Formula, Symmetry, System, measured, Functional, Remark, Result
chalcopyrite zinc tin arsenide, I-42d, "silicon at the arsenic position, site fraction 1/16", "undoped ZnSnAs2 (I-42d): band gap 0.7 eV (polycrystal, thermal gap from Arrhenius slope of high-temperature conductivity)", HSE, -, calculated largest energy gap near the Fermi level 0.551 eV; calculated HOMO-LUMO energy gap ΔEHL 0.000 eV
Ca2Bi2O7, Imma, "titanium at the bismuth position (site 2 of 2), site fraction 1/8", -, HSE, -, calculated largest energy gap near the Fermi level 1.388 eV; calculated HOMO-LUMO energy gap ΔEHL 0.566 eV; net spin magnetic moment per cell 1 μB; maximum atom-resolved spin moment 0.239 μB
YCoF5, C2/c, -, -, HSE, -, calculated largest energy gap near the Fermi level 5.027 eV; calculated HOMO-LUMO energy gap ΔEHL 5.027 eV; maximum atom-resolved spin moment 2.726 μB
MgSnO2, Aem2, "neutral oxygen self-interstitial, supercell size: 32 atoms", -, rVV10, doubtful, calculated largest energy gap near the Fermi level 0.402 eV
6H-ZnS, P63mc, "Cd substituting for Zn (site 1 of 3), 1 in 24", "undoped ZnS (6H, P63mc): band gap 3.84 eV", r²SCANh, -, calculated largest energy gap near the Fermi level 3.304 eV; calculated HOMO-LUMO energy gap ΔEHL 3.304 eV
Pb3Sn2S2Se3, R3m, "bromine at the sulfur position (next to 6 Pb), 25% Br doping", -, HSE, -, calculated largest energy gap near the Fermi level 0.284 eV; calculated HOMO-LUMO energy gap ΔEHL 0.000 eV
X2-Y2SiO5, C2/c, -, optical gap 6.69 eV (8 K), HSE, -, calculated largest energy gap near the Fermi level 6.509 eV; calculated HOMO-LUMO energy gap ΔEHL 6.509 eV
CuInCl4, I-4, -, -, v2-sregTM, -, calculated largest energy gap near the Fermi level 1.306 eV; calculated HOMO-LUMO energy gap ΔEHL 1.306 eV
Al4GaP3As2, Cm, "neutral gallium-on-phosphorus antisite (site 3 of 3), supercell size: 30 atoms", -, r²SCAN, -, calculated largest energy gap near the Fermi level 0.887 eV; calculated HOMO-LUMO energy gap ΔEHL 0.000 eV
In2Al3P2As3, Cm, "neutral phosphorus monovacancy (next to 2 Al and 2 In), supercell size: 30 atoms", -, HSE, doubtful, calculated largest energy gap near the Fermi level 1.124 eV; net spin magnetic moment per cell 0.000 μB; maximum atom-resolved spin moment 0.000 μB
sanmartinite (zinc tungstate), -, "arsenic at the zinc position, site fraction 1/4", -, HSE, -, calculated largest energy gap near the Fermi level 2.313 eV; calculated HOMO-LUMO energy gap ΔEHL 0.851 eV; net spin magnetic moment per cell 1 μB; maximum atom-resolved spin moment 0.431 μB
BaV3O8, P2_1/m, -, -, HISS, doubtful, calculated largest energy gap near the Fermi level 3.921 eV
Mg8SiGe3, Pm-3m, "phosphorus at the germanium position, site fraction 1/6", -, HSE, -, calculated largest energy gap near the Fermi level 0.289 eV; calculated HOMO-LUMO energy gap ΔEHL 0.000 eV
SrMg2N2, P4mm, "silicon at the nitrogen position (site 2 of 2), site fraction 1/16", -, HSE06@PBE, doubtful, calculated largest energy gap near the Fermi level 0.766 eV
InGaAl2O6, R3m, -, -, DD-RSH-CAM, -, calculated largest energy gap near the Fermi level 5.740 eV; calculated HOMO-LUMO energy gap ΔEHL 5.740 eV
NaCaClBr2, Cmcm, "neutral bromine monovacancy, supercell size: 30 atoms", -, HISS, -, calculated largest energy gap near the Fermi level 4.184 eV; calculated HOMO-LUMO energy gap ΔEHL 0.915 eV; net spin magnetic moment per cell 1 μB; maximum atom-resolved spin moment 0.069 μB
tetragonal BiOBr, P4/nmm, "neutral O vacancy, 24-atom cell", undoped BiOBr (P4/nmm): band gap 2.87 eV, GW (G0W0@r²SCAN), -, calculated largest energy gap near the Fermi level 2.504 eV; calculated HOMO-LUMO energy gap ΔEHL 2.504 eV
rhombohedral LaGaO3, R-3c, "P substituting for O, 4.17% P", "undoped LaGaO3 (orthorhombic perovskite, Pnma): band gap 4.4 eV", HSE, -, calculated largest energy gap near the Fermi level 2.046 eV; net spin magnetic moment per cell 1 μB; maximum atom-resolved spin moment 0.375 μB
Sr2HgO2Br2, C2/m, "indium at the mercury position, site fraction 1/4", -, HISS, -, calculated largest energy gap near the Fermi level 3.029 eV; calculated HOMO-LUMO energy gap ΔEHL 1.292 eV; net spin magnetic moment per cell 1 μB; maximum atom-resolved spin moment 0.202 μB
scandium oxyfluoride (ScOF), P4_12_12, "phosphorus at the oxygen position, site fraction 1/16", -, r²SCAN, -, calculated largest energy gap near the Fermi level 1.389 eV; calculated HOMO-LUMO energy gap ΔEHL 1.389 eV
Zn3Ta2O8, C2/c, -, "band gap 4.5 eV (powder, UV-Vis diffuse reflectance)", optB86b-vdW, -, calculated largest energy gap near the Fermi level 3.708 eV; calculated HOMO-LUMO energy gap ΔEHL 3.708 eV
Y4Sc3InN8, Imm2, "hafnium at the yttrium position (site 4 of 4), site fraction 1/8", -, HSE, -, calculated largest energy gap near the Fermi level 1.062 eV; calculated HOMO-LUMO energy gap ΔEHL 0.000 eV
MgZn2WO6, R3, "neutral zinc monovacancy (3-fold site), supercell size: 40 atoms", -, HSE, -, calculated largest energy gap near the Fermi level 3.112 eV; calculated HOMO-LUMO energy gap ΔEHL 0.662 eV; net spin magnetic moment per cell 2 μB; maximum atom-resolved spin moment 0.434 μB
WMo3S6Te2, P3m1, -, -, HSE, -, calculated largest energy gap near the Fermi level 0.789 eV; calculated HOMO-LUMO energy gap ΔEHL 0.789 eV
PtCl2Br2, P-1, -, -, HSE06+D3(BJ), doubtful, calculated largest energy gap near the Fermi level 1.637 eV; calculated HOMO-LUMO energy gap ΔEHL 1.637 eV
Sr2H2BrI, P4mm, "Te substituting for Br, 1 in 4", -, AM05, -, calculated largest energy gap near the Fermi level 2.427 eV; calculated HOMO-LUMO energy gap ΔEHL 0.000 eV
Ruddlesden-Popper strontium orthotitanate, -, "manganese at the titanium position, site fraction 1/5", "undoped Sr2TiO4 (I4/mmm): band gap 3.52 eV (powder, 295 K, diffuse reflectance)", HSE, -, calculated largest energy gap near the Fermi level 3.419 eV; calculated HOMO-LUMO energy gap ΔEHL 3.419 eV; net spin magnetic moment per cell 3 μB
Pb4SnS3Se2, Cm, "chlorine at the selenium position (next to 6 Pb), site fraction 1/6", -, HSE, -, calculated largest energy gap near the Fermi level 0.643 eV; calculated HOMO-LUMO energy gap ΔEHL 0.000 eV
HfSn3O8, Immm, -, -, HSE, -, calculated largest energy gap near the Fermi level 3.547 eV; calculated HOMO-LUMO energy gap ΔEHL 3.547 eV
Pb5SSe2Te2, C2/m, "neutral selenium monovacancy, supercell size: 30 atoms", -, GGA-PBEsol, -, calculated largest energy gap near the Fermi level 0.310 eV; calculated HOMO-LUMO energy gap ΔEHL 0.310 eV
Cd5S3Se2, Immm, "neutral selenium monovacancy, supercell size: 30 atoms", -, HSE, -, calculated largest energy gap near the Fermi level 0.738 eV; calculated HOMO-LUMO energy gap ΔEHL 0.000 eV
InGaB2As4, P1, "neutral gallium-on-indium antisite, supercell size: 32 atoms", -, PBE0-1/3, -, calculated largest energy gap near the Fermi level 2.039 eV; calculated HOMO-LUMO energy gap ΔEHL 2.039 eV